First-principles data

formula  space group  case  functional  remark  result  experimental value
ScNiAl2  Cmcm  -  r2SCAN+rVV10  -  volume per atom 15.7 A^3/atom  -
Li3Ti3Ir3SnSi2  Imm2  -  hybrid DFT (HSE06)  -  unit-cell edge length a 4.260 Å; unit-cell parameter b 12.80 Å; cell parameter along the c axis 6.066 Å; crystal density 9.196 g/cm3; mean NN distance 2.541 Å; shortest center-to-vertex distance in the Si coordination polyhedron 2.549 Å  -
B2NP  Pmc2_1  (100) plane strained biaxially by -2.4%  optB88-vdW  -  calculated bandgap energy 0.95 eV  -
CdZn3Se4  P-4m2  under biaxial strain of +1.5% in the (110) plane, other dimensions fixed  hybrid DFT (HSE06)  -  mean NN distance 2.522 Å; shortest center-to-vertex distance in the Se coordination polyhedron 2.501 Å; longest center-to-vertex distance in the Se coordination polyhedron 2.660 Å  -
Sc2CoAl8  P4/mmm  -  DFT (PBEsol)  -  electron-phonon resistivity at 300 K 11.8 uOhm cm  -
VPt3  Pm-3m  +2% [111] uniaxial strain  vdW-DF-cx  -  lowest Γ-point phonon frequency excluding acoustic modes (imaginary reported as negative) 105.1 cm⁻¹  -
zinc-blende BP  F-43m  -0.8% uniaxial strain along [001]  optB88-vdW  without LO-TO splitting  ω_max(Γ) 812 cm⁻¹  unstrained BP (zinc blende, F-43m): highest zone-centre phonon 794 cm⁻¹ (300 K, Raman scattering)
BaTa2O6 (barium metatantalate)  P4/mmm  -  MS2  doubtful: it includes the strain energy of another functional's geometry  formation energy per atom -3.10 eV/atom  -
SnSi4C5  I-4  -  v2-sregTM  doubtful  electron band mass 0.31 mₑ  -
Ag8TeSe3  P1  -  PET-OMAD-S+D3(BJ) (machine-learned potential)  doubtful: it relaxed to a cell whose proportions differ from the given one's by over 8%  B0 85 GPa  -
Y3GaAlN5  R3m  -  DFT (PBEsol)  -  calculated bandgap energy 1.46 eV  -
BeZnTeSe  P1  -  hybrid DFT (HSE06)  -  volume per atom 22.8 A^3/atom  -
CsAgSe  P4/nmm  -  SG4  -  formation energy per atom -0.62 eV/atom  -
BaMgPt2In  I-4m2  -  hybrid DFT (HSE06)  -  B0 75 GPa  -
LuMn2Si2  I4/mmm  -  MACE-MPA-0 (machine-learned potential)  -  lowest Γ-point phonon frequency excluding acoustic modes (imaginary reported as negative) 113.2 cm⁻¹  -
TaSi  I41md  on the lattice of TaAs  HSE12s  without LO-TO splitting  ω_max(Γ) 382 cm⁻¹  -
CoCrN2  P63mc  on the lattice of CoMoN2  DFT (PBEsol)  -  net spin moment 0.23 μ_B/atom  -
HfTi2N2  Immm  at 5 GPa  DFT (r2SCAN)  -  mean density of states in a window of roughly ±0.2 eV centred on EF 0.388 states/eV per atom  -
Na2Mg2AsSb  P4mm  -  DFT (PBEsol)  -  volume per atom 24.8 A^3/atom  -
HfTiTaN3  I4mm  -  MACE-MPA-0 (machine-learned potential)  -  second-order elastic constant C44 86.17 GPa; Poisson's ratio (Hill) 0.323; vL (polycrystal) 6.240 km/s; speed of sound (shear waves, polycrystal) 3.191 km/s; θD from the mean sound velocity 480.7 K  -
Mg2Zn2S3Se  Pm  -0.8% uniaxial strain along [010]  DFT (r2SCAN)  -  energy relative to the unstrained structure 0.318 meV per atom; uniaxial stress (tension positive) -0.584 GPa  -
BaSr4N2O2  C2/m  -  PBEsol0  without LO-TO splitting  ω_max(Γ) 462 cm⁻¹  -
α-calcium fluoride  -  -1.5% [111] uniaxial strain  DFT (r2SCAN)  -  unit-cell edge length a 5.442 Å; crystal density 3.218 g/cm3; mean NN distance 2.335 Å; shortest center-to-vertex distance in the F coordination polyhedron 2.335 Å; longest center-to-vertex distance in the F coordination polyhedron 2.364 Å; ⟨ε⊥⟩ 0.493 %  unstrained CaF2 (Fm-3m): a = 5.463 Å, density 3.18 g/cm³ (natural)
Tl4SiGe3P4  Cm  -  PET-MAD-S 1.6 (machine-learned potential)  -  B0 59 GPa  -
B2CO  I-42d  -  DD-r2SCANH  -  calculated bandgap energy 4.98 eV  -
Zr2CP  P4/mmm  -  PET-OMAD-S (machine-learned potential)  -  mixing enthalpy with respect to Fm-3m ZrC and Fm-3m ZrP 213.8 meV per atom  -
Hf4RhIn  P4/mmm  (001) plane strained biaxially by +2.4%  DFT (PBEsol)  -  mean density of states in a window of roughly ±0.2 eV centred on EF 0.650 states/eV per atom; average in-plane stress (σxx + σyy)/2 (tensile > 0) 2.299 GPa  -
Ba2ScAgO4  P4/mmm  -  MACE-MPA-0+D3(BJ) (machine-learned potential)  -  lowest Γ-point phonon frequency excluding acoustic modes (imaginary reported as negative) 74.68 cm⁻¹  -
Cu4Si  Im-3m  -  hybrid DFT (HSE06)  -  volume per atom 15.4 A^3/atom  -
Hg5S2Te3  R3m  -  PET-OMat-S (machine-learned potential)  -  B0 37 GPa  -
KNaMg2Bi2  P4mm  -  DFT (r2SCAN)  -  lowest Γ-point phonon frequency excluding acoustic modes (imaginary reported as negative) 58.43 cm⁻¹  -
W2B (ditungsten boride)  I4/mcm  +1.5% [100] uniaxial strain  hybrid DFT (HSE06)  without LO-TO splitting  ω_max(Γ) 598 cm⁻¹  -